crystal & space group & case & functional & remark & result & expt. \\
\hline
rhombohedral Cd2 S4 Se3 Zn5 & R3m & - & PBEsol & - & heat of formation -0.7 eV atom⁻¹ & - \\
tetragonal Cd2 Ge1 Te4 & I$\bar{4}$ & - & SevenNet-l3i5 (machine-learned potential) & - & elastic stiffness constant C$_{44}$ 15.29 GPa; ν$_{VRH}$ 0.280; polycrystalline longitudinal sound velocity 2.650 km/s; S-wave velocity of the polycrystalline material 1.465 km/s; elastic-constant Debye temperature T$_D$ 148.9 K & - \\
monoclinic Nb$_2$O$_5$ (niobium(V) oxide) & C2/m & - & HSE06 & - & theoretical band gap 4.0 eV & Nb2O5 (phase not stated): band gap 3.4 eV (n-type) \\
B3Al2As4Sb & R3m & - & r²SCAN & - & reciprocal of the direction-averaged inverse hole effective mass 0.289 m_0 & - \\
cubic Au1 Nb3 & Pm$\bar{3}$n & -0.5% isotropic strain within the (110) plane & HSE06 & - & electronic DOS in a window of about ±0.2 eV centered on the Fermi energy 1.255 states/eV per atom; energy relative to the unstrained structure 0.461 meV per atom; mean biaxial stress (tension positive) -1.091 GPa & - \\
monoclinic Ba2 H1 N2 & C2/c & - & r2SCAN+D4 & doubtful: it includes the strain energy of another functional's geometry & heat of formation -0.8 eV atom⁻¹ & - \\
ZnCdP4 & Pc & - & r2SCAN+D3(BJ)-ATM & - & electron effective mass 0.54 m_0 & - \\
HfTiHg & P4/nmm & on the lattice of HfTiAg & HSE06 & - & minimum optical phonon frequency ω$_{min}$ at the Γ point (imaginary modes negative) 73.40 1/cm & - \\
orthorhombic Ag1 La2 Mg3 & Pmm2 & - & r²SCAN & - & lattice parameter a 3.429 Å; b 5.230 Å; c-axis length 9.054 Å; mass density 4.690 g cm⁻³; average distance from each atom to its closest neighbor 3.120 Å; average nearest-neighbor distance around Ag (CN = 11) 3.299 Å & - \\
monoclinic Co1 Ni1 Pt2 & P2/m & +1.2% isotropic strain within the (001) plane & EAM (force field) & - & volume per atom 13 Å³ per atom & - \\
tetragonal Al1 In1 Mg1 Te4 & I$\bar{4}$ & - & PBEsol+D3 & - & electron effective mass 0.38 m_0 & - \\
tetragonal Al$_4$CO$_4$ (aluminum tetraoxycarbide) & I$\bar{4}$ & - & PBEsol & - & electron effective mass 0.35 m_0 & - \\
tetragonal Pd4 Ru2 Sc3 Zr3 & I4/mmm & -0.8% isotropic strain within the (110) plane & PBEsol & - & minimum optical phonon frequency ω$_{min}$ at the Γ point (imaginary modes negative) 72.17 1/cm & - \\
cubic Mo1 Ta2 W1 & Fm$\bar{3}$m & - & HSE06 & - & heat of formation -0.2 eV atom⁻¹ & - \\
triclinic Cs2 Sb2 Se1 Te3 & P1 & - & PBEsol & - & heat of formation -0.5 eV atom⁻¹ & - \\
rhombohedral Mg1 N2 Zr1 & R$\bar{3}$m & - & rSCAN & - & theoretical smallest direct gap 2.465 eV & - \\
tetragonal Cd1 F2 I2 Rb2 & I4/mmm & -0.5% isotropic strain within the (001) plane & r²SCAN & - & strain along the (001) plane normal 0.228 % & - \\
chalcopyrite ZnSnN2 & I-42d & - & PBEsol & - & heat of formation -0.1 eV atom⁻¹ & - \\
Nb6CN5 & Amm2 & - & PET-MAD-S 1.6 (machine-learned potential) & - & minimum optical phonon frequency ω$_{min}$ at the Γ point (imaginary modes negative) 196.4 1/cm & - \\
tetragonal Pt1 Ta7 & I4/mmm & -1.5% strain applied along the [100] axis & EAM (force field) & - & minimum optical phonon frequency ω$_{min}$ at the Γ point (imaginary modes negative) 81.33 1/cm & - \\
tetragonal As1 S3 Sc4 & I4/mmm & - & optB86b-vdW & - & electronic DOS in a window of about ±0.4 eV centered on the Fermi energy 0.492 states/eV per atom & - \\
BP & R-3m & - & GW (G₀W₀@PBEsol) & - & theoretical band gap 1.4 eV & BP (F-43m): band gap 2.1 eV \\
monoclinic As1 Ru1 Se1 & P2$_1$/c & - & PBEsol & - & heat of formation -0.5 eV atom⁻¹ & - \\
rhombohedral Cu2 O5 Zn3 & R3m & in the unit cell of Cd$_2$Zn$_3$O$_5$ & r²SCAN & - & electronic DOS in a window of about ±0.2 eV centered on the Fermi energy 0.616 states/eV per atom & - \\